Simulation summary

orthorhombic CsCa2TaO5 (space group #71), on the lattice of RbCa2TaO5 | HSE06 | calculated E_g (direct) 4.938 eV
orthorhombic NaGaSSe (space group #24) | HSE06 | calculated E_g (direct) 3.326 eV | directionally averaged hole effective mass (harmonic mean) 0.594 m_e
tetragonal ordered AlAs0.5Sb0.5 (space group #115), -1.5% uniaxial strain along [110], other dimensions held | PBEsol+D3(BJ) | calculated E_g (direct) 0.619 eV
tetragonal ordered AgIn0.5Al0.5Se2 (space group #82) | AM05 | calculated E_g (direct) 0.524 eV
monoclinic CaSb2S3O (space group #8) | HSE06 | calculated E_g (direct) 2.260 eV | directionally averaged hole effective mass (harmonic mean) 1.260 m_e
trigonal BaCu2Te2 (space group #164), on the lattice of SrCu2Te2 | HSE06 | calculated E_g (direct) 1.886 eV
monoclinic ordered GeS1.5Se0.5 (space group #6), +2% biaxial strain in the (100) plane | HSE06 | calculated E_g (direct) 1.141 eV
ZnTe (space group P6422), +2.25% uniaxial strain along [0001] | HSE06 | calculated E_g (direct) 1.445 eV | E(ε) − E(0) 2.904 meV atom⁻¹ | applied uniaxial stress (σ > 0 for tension) 1.599 GPa; vs experiment: unstrained ZnTe (zinc blende, F-43m): band gap = 2.25 eV
alpha-PbBiVO5, -0.5% uniaxial strain along [001] | r2SCAN+SOC | calculated E_g (direct) 3.025 eV
LiMgN (space group Pnma) | HSE06 | calculated E_g (direct) 3.510 eV; vs experiment: LiMgN (alloy, Fm-3m): band gap = 3.2 eV (photoacoustic spectroscopy)
MgP4 (space group P21/c) | HISS | calculated E_g (direct) 1.598 eV
cubic calcium monotelluride (space group #216) | TPSS | calculated E_g (direct) 3.368 eV
orthorhombic ordered Ba0.5Sr0.5SbO2Cl (space group #38) | HSE06 | calculated E_g (direct) 4.084 eV
Cd2HgSTe2 (space group Cm) | HSE06 | calculated E_g (direct) 0.884 eV
Rb2TaNbO6 (space group R3m), on the lattice of K2TaNbO6 | HSE06 | calculated E_g (direct) 3.131 eV
orthorhombic B2NP (space group #31), -2.25% uniaxial strain along [010], other dimensions held | r2SCAN0 | calculated E_g (direct) 2.478 eV
MgZn2SSe2 (space group I-4m2), +2% biaxial strain in the (100) plane | N12-SX | calculated E_g (direct) 2.948 eV
spinel trigermanium tetranitride, -1% uniaxial strain along [001] | Hartree-Fock | calculated E_g (direct) 11.06 eV
orthorhombic ordered In0.25Al0.75N (space group #38), -1.5% biaxial strain in the (001) plane | r2SCAN+D3(BJ) | calculated E_g (direct) 2.455 eV
monoclinic Rb2CaThO4 (space group #10) | HSE06 | calculated E_g (direct) 4.718 eV
trigonal PbSi4C5 (space group #156) | HSE06 | calculated E_g (direct) 1.896 eV
rhombohedral CsTl2InCl6 (space group #146) | B3PW91 | calculated E_g (direct) 5.124 eV
monoclinic NaLa2TaO6 (space group #14), +0.75% shear strain between [010] and [100] | DD-RSH-CAM | calculated E_g (direct) 7.286 eV
rhombohedral BSF (space group #160) | rev-vdW-DF2 | calculated E_g (direct) 4.514 eV